Simulation summary

GeSi2 (space group P1) by GGA-PBEsol -> lattice constant a 3.902 Å, lattice constant b 7.798 Å, lattice constant c 8.721 Å
BiSbTe3 (space group R3m), sheet, 2-layer slab by PBE+D3(BJ) (remark: doubtful) -> electron affinity 4.38 eV
cubic BAs (space group F-43m), neutral vacant boron site (Va_B), cell size N_atoms = 54 by GGA-PBEsol (remark: doubtful) -> net spin moment of the cell 0.168 μB, largest spin moment on one atom 0.012 μB
TaInS2 (space group P-6m2), (11-20) slab, 4.9 Å thick film by GGA-PBE -> work function 4.16 eV
YAgIn (space group I4mm) by GGA-PBE -> volume 23.5 Å³ per atom
TiPt3Si4 (space group Pm), neutral vacant platinum site (Va_Pt) (site 1 of 3), 32-atom supercell, referenced to the pure elements by r²SCAN -> formation energy 2.02 eV
MgCd2SeTe2 (space group P3m1), (11-20) slab, 4.5 Å thick film by GGA-PBE -> mean distance to the nearest neighbour 2.669 Å, distance between the film's outermost nuclei 3.015 Å, shortest distance between two atoms 2.516 Å
2H-SiC, at a (0001) biaxial strain of -0.75% by GGA-PBEsol -> lattice constant a 3.052 Å, lattice constant c 5.055 Å [experimental value: unstrained SiC (wurtzite, P63mc): a = 3.076, c = 5.048 Å (298 K)]
4H-SnS2 (space group P63mc), sheet, 1L by HSE06@PBE -> calculated band gap 2.36 eV [experimental value: bulk SnS2 (4-layer polytype, P63mc): band gap 2.22 eV (optical absorption)]
Hf2TiSe6 (space group P-3m1), neutral titanium antisite on the hafnium site (Ti_Hf), cell size N_atoms = 36 by PBE+D3(BJ) (remark: doubtful) -> density of states within about 0.4 eV of the Fermi level 0.221 states/eV per atom
Si3C (space group Pmn21), (100) slab, 8.4 Å thick film by GGA-PBEsol -> surface energy 1.35 J/m²
ordered In0.5Ga0.5Se (space group Pmn21), sheet, 1L by HSE06@PBE -> calculated band gap 2.46 eV
rhombohedral LaGaO3 (space group R-3c), (11-20) surface, 8.4 Å film by GGA-PBE -> ionization potential 6.08 eV
ordered Zr0.5Ti0.5Si2 (space group Amm2), (010) slab, 3.6 Å thick film by GGA-PBE (remark: doubtful: it includes the strain energy of another functional's geometry) -> surface energy 2.00 J/m²
Si2CGe (space group Pmn21), (100) slab, 11.7 Å thick film by r²SCAN -> ionization potential 4.90 eV
beta-Sn3N4 (space group P63/m), (0001) slab, 3.5 Å thick film by GGA-PBE -> ionization potential 6.06 eV [experimental value: Sn3N4 (Fd-3m): ionisation energy 5.9 eV (film)]